DFT results

At the transition-state theory on ωB97M-V//r2SCAN+rVV10 (no better than guessing on published processes) level, the initial uptake of tricarbonyl(trimethylenemethane)ruthenium after the inhibitor (dimethylamino)trimethylsilane (100 Pa; a full layer wherever it stays) on a-WO3 (4.1 OH/nm², model of W native oxide) vs. a-SiO2 (4.1 OH/nm²) (gas-phase precursor at a pressure of 10 Pa) (remark: r2SCAN+rVV10 missed its lab check on sticking probabilities; first steps on ideal surfaces, not a film's selectivity; one patch of a glass that a learned potential made; the limits are for a further step that takes 1 s or no time; the reference surface relaxed to a lower form; the slab has a lower form; this approach missed its lab check on selectivity; uptake on SiO2 is rough; uptake on oxidised W is rough) shows a lower limit of log10 of the uptake rate on oxidised W over that on SiO2 at 150 °C of -11.1, a lower limit of log10 of the uptake rate on oxidised W over that on SiO2 at 250 °C of -11.3, an upper limit of log10 of the uptake rate on oxidised W over that on SiO2 at 150 °C of 2.1 and an upper limit of log10 of the uptake rate on oxidised W over that on SiO2 at 250 °C of 1.9.
According to DFT (PBEsol), monoclinic (P21/c) HfO2 with Ca on 3.12% of the cation sites and compensating vacancies on 1.56% of the O sites (clamped to the polar phase's (001) plane at -3% biaxial strain, in its own lowest orientation, one quasi-random Hf31CaO63 cell) (remark: not checked against measurements) has an energy difference from the polar Pca2_1 film, E − E_film(Pca2_1) of -41.5 meV per formula unit.
According to PBEsol on rescaled r2SCAN geometries, an unsupported 0.84-nm-thick nanosheet with (100) faces, made of PtSi (space group Pnma) (slab of 12 atomic layers cleaved to leave Si 0.96 Å above the underlying Pt plane on each face) has a density of states at the Fermi level of 0.257 states/(eV atom).
At the r2SCAN meta-GGA level, AlN (space group P63mc) (wurtzite structure, under a constant hydrostatic pressure of 4 GPa, in tension along [2-1-10], other stresses relaxed, stress and strain counted from the hydrostatic state) shows an enthalpy change ΔH at a tensile strain of 1% of 1.1 meV/atom, an enthalpy change ΔH at a tensile strain of 2.5% of 6.7 meV/atom, an enthalpy change ΔH at a tensile strain of 5% of 25.4 meV/atom, an enthalpy change ΔH at a tensile strain of 7.5% of 54.4 meV/atom, an enthalpy change ΔH at a tensile strain of 10% of 91.7 meV/atom and an enthalpy change ΔH at a tensile strain of 12.5% of 135.6 meV/atom.
According to ωB97X-D3(BJ), gaseous SiH(OEt)2⁺ (singlet, cation of: diethoxohydridosilicon) has a vibrational zero-point energy of 4.156 eV.
According to HSE06 + Boltzmann transport with a constant relaxation time, Mg5Ga2 (space group Ibam) (structure optimized with r2SCAN, axes chosen so that b > a > c) (remark: the same calculation in r2SCAN missed its lab check on Hall coefficients for a constant mean free path; the mean Hall coefficient's sign depends on the scattering that is assumed) has a normal Hall coefficient at 295 K (low field along a, negative for n-type conduction) of -1.33 ×10⁻¹⁰ m³/C, a 295 K ordinary Hall coeff. (low field, B along b, − for electrons, + for holes) of -2.42 ×10⁻¹⁰ m³/C, a R_H (ordinary, B → 0, B ∥ c, T = 295 K, negative if electron-like) of 0.310 ×10⁻¹⁰ m³/C and a directional mean of the ordinary Hall coefficient for ω_cτ ≪ 1 at 295 K (R_H < 0 for electrons) of -1.15 ×10⁻¹⁰ m³/C.
According to HSE06 on r2SCAN geometries, an O atom (bonded to 1 In and 2 Ga; 3.28 Å from the defect) at an O vacancy (charge 0; the missing O was bonded to 3 Ga; nearest metals Ga at 1.4 Å, Ga at 1.5 Å, Ga at 2.3 Å, Ga at 2.7 Å and Ga at 3.4 Å) in a-InGaO (In:Ga = 1:5) (remark: such values missed their lab check; a learned potential made the glass; includes a lasting rearrangement of the glass) has a ¹⁷O C_Q of 5.55 MHz.
According to r2SCAN+rVV10, CH2F2 adsorbed on OH-terminated amorphous HfO2 (6.7 OH nm⁻²) (molecular adsorbate, areal density 0.84 nm⁻²) (remark: one small patch, and a learned potential made the glass) has a shortest F-Hf bond length between adsorbate and surface of 2.56 Å, a largest-magnitude change in C-F bond length on adsorption (signed) of 0.027 Å and a largest-magnitude change in C-H bond length on adsorption (signed) of -0.004 Å.
At the PBE0-D3(BJ) level, the gas-phase reaction ZnCl → Zn + Cl shows a d(Zn-Cl) to the leaving ligand in the reactant of 2.141 Å, a summed Wiberg-Mayer bond order to the departing ligand of 0.50, a relaxed force constant of the bond that breaks of 191 N/m, a Bader charge of the leaving ligand in the reactant of -0.58 e and a ΔE_elec for dissociation into unrelaxed fragments of 223 kJ mol⁻¹.
At the transition-state theory on rev-vdW-DF2//r2SCAN+rVV10 level, the reaction Mo(PhEt)2 → C16H19Mo* + H* (by C-H scission, on the surface's metal atoms; Mo(PhEt)2 = bis(ethylbenzene)molybdenum) at a full inhibitor layer of butanal (bound by butanal → C4H7O* + ½ H2; 5.6 per nm²), less one molecule per cell, on pristine (100) surface of TiN (1.78 nm² supercell, gas pressure 10 Pa) (remark: not checked against measurements; from a constrained structure, not a true saddle; with estimated vibrations) shows a log10 of the first-order rate constant for reaction of the adsorbed species, in s⁻¹, at 250 °C of -10.7.
According to r2SCAN meta-GGA, a Ru_Al center in alpha-Al2O3 (total spin moment of 1 μB in the -2 charge state and 2 μB in the -3 charge state, with a metastable structure in the -2 charge state) (remark: one charge is never the lowest (negative U); the carrier changes its orbital on the way; from an extrapolated curve; such barriers missed their lab check, and real ones can be far lower) has an activation barrier for capture of an electron at charge -2, Marcus model of 0.14 eV.
At the DFT (PBEsol) level, Ti_5 cluster on 1L-WS2 (most stable configuration found, no reaction with the surface) (remark: the same calculation in r2SCAN+rVV10 missed its lab check; rests on an intact structure that is metastable against reacting with the surface) shows an average adatom–adatom binding energy per atom of the cluster, isolated-adatom reference (positive = attractive) of 1.70 eV, a single-atom removal energy, referenced to an isolated adatom on the surface of 2.20 eV, an E_f/atom, referenced to the bulk metal of 1.62 eV, a cohesive energy per atom of the adsorbed cluster, including its bonding to the surface, vs. free atoms (positive = bound) of 4.20 eV and a fragmentation energy, N → 3 + 2 atoms, both fragments adsorbed of 1.70 eV.
According to HSE06 hybrid DFT, an O vacancy near the interface of amorphous HfO2 on amorphous InGaZn4O7 (6.6 Å into the amorphous InGaZn4O7 from interface 2, at a site bonded to 1 Ga + 1 In + 2 Zn) (remark: one site in one model; this method missed its lab check) has an isotropic hyperfine coupling constant A_iso of the 69Ga nucleus with the most spin density, charge state +1 of 2284.6 MHz.
At the HSE06 hybrid DFT level, the Ni_Zn-Va_Zn associate in ZnO (lowest-energy structure on the migration pathway) (remark: a rival form or path lies close; the supercell may bias an open shell's anisotropy; not checked against measurements) shows a minimum principal component of the elastic dipole tensor, charge state -2, Fermi level at the valence band maximum (positive for expansion) of 1.0 eV, a middle eigenvalue of the elastic dipole tensor, charge state -2, E_F at the valence band maximum (positive for lattice expansion) of 1.6 eV and a largest principal value of the elastic dipole tensor in charge state -2 with the Fermi level at the VBM (positive for lattice expansion) of 3.5 eV.
At the ωB97X-D3(BJ) level, gaseous InF(NH2)2 (name: diamidofluoroindium) shows a vibrational zero-point energy of 1.416 eV, a min. harmonic vib. freq. of 111 cm⁻¹ and a highest ν_harm of 3687 cm⁻¹.
According to r2SCAN meta-GGA, an O atom (bonded to 2 Ga and 1 Zn; to 1 In and 2 Ga without the defect; 2.65 Å from the defect) at interstitial H (charge -1; as H on metal; nearest metals Ga at 1.7 Å, Ga at 1.8 Å, In at 2.7 Å, Zn at 3.0 Å and Ga at 3.3 Å) in a-InGaZnO (In:Ga:Zn = 2:1:2) (remark: not checked against measurements; a learned potential made the glass; usually not the lowest form at this charge; without the cell's charged background, about 0.2 eV higher per unit of positive charge; with the core hole its sign may differ) has an initial-state O 1s binding energy relative to the average for oxygen in the defect-free film of -0.27 eV and an initial-state ΔBE(O 1s) vs. the same atom without the defect of -0.28 eV.
According to r2SCAN+rVV10, substitutionally doped 2H-MoSe2 (P63/mmc, Cl on Se, site fraction 6.25%, N_Cl = 2.0×10²¹ cm⁻³) (undoped r2SCAN+rVV10 cell shape and volume, layered bulk with periodically placed neutral dopants) (remark: not checked against measurements; rough, as the carriers share unlike valleys) has a mean stress-free linear lattice strain of -0.139 %, a Δc/c upon cell relaxation of -0.344 %, a relative change in lattice parameter perpendicular to c at zero stress of -0.036 %, a linear lattice strain per unit dopant concentration of -0.69 Å3 and a computed strain-only band gap change ΔE_g on doping of -0.017 eV.
According to r2SCAN on r2SCAN+rVV10 geometries, a surface Zn atom (bonded to 3 O, and to O of the adsorbate; 1.1 Å below the adsorbate-free surface's top heavy atom) beside the adsorbed product of the step O-ZnEt* + H2O → O-Zn(OH)* + C2H6 (earlier: ZnEt2 binds at O-H and loses Et as C2H6) on amorphous InGaZnO4 with a surface OH density of 6.9 nm⁻² (at a coverage of 0.86/nm²) (remark: one small patch, and a learned potential made the glass; the surface is metastable, as it has a lower form; the product may have lower forms) has a Zn Bader charge (ground state) of 1.33 e and a Zn Bader charge (core-hole state, incl. hole charge) of 1.93 e.
Experiment gives CaAg (Cmcm) a = 4.08, b = 11.48, c = 4.65 Å (diffraction, on the paper's own axes). According to DFT (PBEsol), CaAg (space group Cmcm) has a length of lattice vector a of 4.0083 Å, a lattice parameter b of 11.1728 Å and a unit-cell parameter c of 4.610 Å.
At the transition-state theory on r2SCAN+rVV10 level, the ligand transfer F* + Al(CH3)3 → CH3* + AlF(CH3)2, which hands CH3 to a top Al atom (originally bonded to 5 F) on amorphous AlF3 (1.39 nm² cell) (remark: this method missed its lab check on barriers; a higher saddle may lie on the way; one site of one small amorphous model; the products lie above the transition state) shows a log10 k_ads→TS (s⁻¹) at 150 °C, adsorbed state as reactant of 11.1, a log10 k_ads→TS (s⁻¹) at 250 °C, adsorbed state as reactant of 11.5 and a log10 k_ads→TS (s⁻¹) at 350 °C, adsorbed state as reactant of 11.7.
According to TASK on r2SCAN+rVV10 geometries, a shorted PbTiO3-based FeCAP (P4mm phase, (001) orientation) with Pd(001) electrodes (16 cation planes thick, ending in TiO2 below and PbO above, fcc Pd strained to fit the film, abrupt single-domain model, polarized toward the top interface) (remark: the same calculation in HSE06 missed its lab check) has an electron injection barrier at the electrode from which the polarization points away of 1.40 eV, an electron Schottky barrier height with polarization pointing toward the interface of 0.78 eV, a hole barrier height for polarization directed away from the interface of 1.13 eV and a hole barrier height for polarization directed toward the interface of 1.76 eV.
According to r2SCAN+rVV10 + transition-state theory with a kT/h prefactor, an N dangling bond (backed by three Ga) near the interface of Si3N4 on the polar faces of Al0.25Ga0.75N (0.9 Å into the Al0.25Ga0.75N from interface 2, the N face, (000-1), of Al0.25Ga0.75N against Si3N4, total charge 0, reaction: N• + H2 → N-H + H) (remark: one path at one site in one model; the released atom ends up bonded, not free; not checked against measurements) has a log10 of the ZPE-corrected reverse rate constant in s⁻¹ at 125 °C of 1.3 and a log10 of the ZPE-corrected reverse rate constant in s⁻¹ at 400 °C of 6.3.
At the transition-state theory on optB88-vdW//r2SCAN+rVV10 (no better than guessing on published processes) level, the initial uptake of MoCl5 with no inhibitor on bare NiSi(010), in the setting Pnma, whose b is the shortest axis versus amorphous SiO2 with 4.1 OH per nm² (gas-phase precursor at a pressure of 10 Pa) (remark: r2SCAN+rVV10 missed its lab check on sticking probabilities; first steps on ideal surfaces, not a film's selectivity; one patch of a glass that a learned potential made; the slab has a lower form; this approach missed its lab check on selectivity; uptake on NiSi(010) may be too high; uptake on SiO2 may be too low) shows a log10 of the uptake rate on NiSi(010) over that on SiO2 at 250 °C of 0.0, a log10 of the uptake rate on NiSi(010) over that on SiO2 at 400 °C of 0.4 and a log10 of the uptake rate on NiSi(010) over that on SiO2 at 550 °C of 1.0.
According to r2SCAN meta-GGA, a Ru_C center in diamond (C) (charge-state-specific ground-state geometry) has a principal value of the isotropic elastic dipole tensor, P, for q = 0 (positive = expansive) of 34.9 eV.
According to r2SCAN meta-GGA, a Zn atom (with a share of the trapped electrons; neighbours O at 1.98, 2.03 and 2.03 Å; nearest metal Zn at 2.52 Å; 1.76 Å from the defect) at an O vacancy (charge 0; the missing O was bonded to 4 Zn; nearest metals Zn at 1.5 Å, Zn at 1.8 Å, Zn at 1.9 Å, Zn at 3.2 Å and Zn at 3.3 Å) in amorphous In-Ga-Zn oxide (In:Ga:Zn = 1:1:4) (remark: such values missed their lab check; a learned potential made the glass) has an electric quadrupole interaction constant C_Q(⁶⁷Zn) of 12.0 MHz and an asymmetry parameter of the nuclear quadrupole interaction of 0.46.
According to HISS, an Ir_i center in GaAs (overall spin moment 1 μB when the defect charge is +2, 2 μB when it is +1) (remark: the spin is unsure) has a ΔQ in the one-dimensional configuration coordinate diagram (+2/+1) of 2.22 amu^½ Å and a ΔR_max between charge states +2 and +1 of 0.09 Å.
At the r2SCAN meta-GGA level, an In atom (bonded to 6 O; to 5 O without the defect; 3.79 Å from the defect) at interstitial H (charge -1; as H on metal; nearest metals Ga at 1.5 Å, Ga at 2.2 Å, Ga at 2.8 Å, Ga at 3.1 Å and Ga at 3.7 Å) in a-InGaO (In:Ga = 1:2) (remark: such values missed their lab check, which had only other elements; a learned potential made the glass; usually not the lowest form at this charge; includes a lasting rearrangement of the glass) shows an indium-115 quadrupolar coupling C_Q of -226 MHz and an asymmetry parameter of the nuclear quadrupole interaction of 0.44.
According to RPBE//r2SCAN+rVV10, the etch step *OH + *OH → *O + H2O(g) (H2O forming from OH and a neighbouring OH; once the site has reacted with 2 HF) on bare TiO2-terminated tetragonal SrTiO3(001) (cell area 1.21 nm²) (remark: not checked against measurements) has an E_des of the gaseous product of -0.07 eV.
According to r2SCAN meta-GGA, Sn_Co at the Σ11 (113)[1-10] symmetric tilt grain boundary in CaF2-type CoSi2 (most favorable segregation site, 1 solute per 0.94 nm²) has a r_min(Sn–Si) measured from the solute of 2.58 Å, a r_min(Sn–Co) measured from the solute of 2.63 Å and a V_Vor(Sn solute) of 17.0 Å3.
At the HSE06 ΔSCF on r2SCAN+rVV10 geometries level, an F atom (bonded to Si of the surface) of reacted HF (split into F (on Si) and H (on N)) on bare β-Si3N4(10-10) (coverage 0.76 per nm²) (remark: not checked against measurements; other products may be lower) shows a ΔBE(F 1s) vs. F bonded to H in HF(g) of -2.23 eV.
At the DD-RSH-CAM level, N on O's site in wurtzite BeO (space group P63mc) (remark: this method missed its lab check on levels) shows a spectral width of the emission at T = 300 K (e⁻ capture, initial q = 0) of 1.05 eV.
According to r2SCAN+rVV10, a surface Ru atom (bonded to H, 6 Al and 4 Ru, and to S of the adsorbate; 0.1 Å above the adsorbate-free surface's top heavy atom; one of 2 alike) beside reacted H2S (split into S (on Al and Ru) and 2 × H (on Ru)) on bare, unpassivated (110) RuAl (at a coverage of 1.00/nm²) (remark: other products may be lower) has a ruthenium–hydrogen bond length of 1.80 Å, a min. Ru-Al bond distance of 2.56 Å, a largest bonded Ru–Al distance of 2.69 Å, a minimum Ru–Ru bond length of 2.94 Å, a longest Ru-Ru bond distance of 3.06 Å and a bond length between surface Ru and adsorbate S of 2.29 Å.